CHGNet 0.3.0 (machine-learned potential) run on SbAs (R3m) finished: atomic volume = 28.8 A^3/atom [lab value: SbAs (R-3m): volume 25.35 Å³/atom (diffraction)]
DFT (PBE) run on CoNiSi2 (Pmn21, orthorhombic) finished: atomic volume = 12.0 A^3/atom
PBEsol+D3 run on SiGe2N4(010) surface (P21/m, monoclinic), 7.6 Å film finished: calculated lowest direct band-gap energy E_dir = 1.025 eV
DFT (PBE) run on Ti7C2N5 (C2/m, monoclinic) finished: density of states within about 0.4 eV of the Fermi energy = 0.347 states/eV per atom
DFT (PBEsol) run on In4CN3 (Pm-3m, cubic) finished: a = 4.679 Å, density = 8.322 g/cm3, ⟨d_NN⟩ = 2.339 Å, mean interatomic distance between indium and its 6 nearest neighbouring atoms = 2.339 Å
rev-vdW-DF2 run on WMoSeTe3 (Pm, monoclinic) finished: directionally averaged hole effective mass (harmonic mean) = 1.986 m₀
RPBE run on cotunnite-type CaH2(010) surface, 5.3 Å film finished: calculated lowest direct band-gap energy E_dir = 3.125 eV
DFT (PBE) run on HfZrN2(11-20) surface (P-6m2, hexagonal), 7.9 Å film finished: density of states within about 0.2 eV of the Fermi energy = 0.533 states/eV per atom
WC run on rocksalt InN(001) surface, 20.9 Å film (remark: doubtful: it includes the strain energy of another functional's geometry) finished: surface energy per unit area = 0.90 J m-2
DFT (PBEsol) run on TaNbC (P3m1, trigonal), neutral C monovacancy (V_{C}), 27-atom cell, from the pure elements finished: formation energy = 3.02 eV
revTPSS run on LiNO2(110) surface (Imm2, orthorhombic), 13.9 Å film finished: electron affinity (EA) = 3.99 eV
DFT (r2SCAN) run on Ge7Si (R3m, rhombohedral), neutral Ge monovacancy (V_{Ge}) (site 2 of 7), 32-atom cell finished: mean outward displacement of first-shell atoms from the defect site = -0.163 Å, greatest distance moved by any host atom = 0.381 Å
PBE+D3 run on MgZnO2(11-20) surface (P3m1, trigonal), 4.9 Å film (remark: doubtful: it includes the strain energy of another functional's geometry) finished: surface energy per unit area = 1.46 J m-2
DFT (r2SCAN) run on Cd2SeTe(11-20) surface (P3m1, trigonal), 9.1 Å film finished: electron affinity (EA) = 4.02 eV
rSCAN run on zinc-blende GaP (F-43m), (110) surface, 15.4 Å film finished: electron affinity (EA) = 4.28 eV [lab value: electron affinity 3.45 eV (single crystal, (110) face, cleaved surface, approximate preliminary value, photoemission)]
DFT (r2SCAN) run on NiAgAl2 (R3m), (11-20) surface, 4.3 Å film (remark: doubtful) finished: density of states within about 0.2 eV of the Fermi energy = 0.650 states/eV per atom
DFT (PBE) run on Al2SeS(100) surface (Pmn21, orthorhombic), 7.5 Å film finished: E_vac − E_VBM = 5.27 eV
DFT (PBEsol) run on ZnPb3 (Pm-3m, cubic) finished: atomic volume = 26.7 A^3/atom
DFT (PBEsol) run on Sn3SiGe4 (P3m1), In substituting for Si, 1 in 4 finished: substitution energy E_sub = -0.07 eV
DFT (r2SCAN) run on PbSb2O6-type CaSb2O6 (P-31m), N substituting for O, 2.08% N finished: total magnetic moment per cell = 1 μB, highest spin moment of any atom = 0.706 μB
DFT (PBEsol) run on Al2Cu(001) surface (P2/m, monoclinic), 19.7 Å film finished: WF = 4.34 eV
DFT (PBEsol) run on HfSeTe, neutral Te monovacancy (V_{Te}) in a sheet, under +2% of biaxial strain in its plane, 36-atom cell finished: thickness d from the bottommost to the topmost atom = 3.489 Å, mean outward displacement of first-shell atoms from the defect site = 0.378 Å, greatest distance moved by any host atom = 0.389 Å
r2SCAN+D4 run on InSbSe3 (R3m, rhombohedral) finished: calculated lowest direct band-gap energy E_dir = 0.779 eV [lab value: InSbSe3 (Pnma): band gap 0.92 eV (optical measurement)]
DFT (PBEsol) run on Ga4Sb3As (P-43m) finished: density of states within about 0.4 eV of the Fermi energy = 0.040 states/eV per atom, largest normal-mode wavenumber at the simulation cell's Brillouin-zone center = 230.1 cm⁻¹, excess enthalpy over a mechanical mixture of F-43m GaAs and F-43m GaSb = 21.67 meV/atom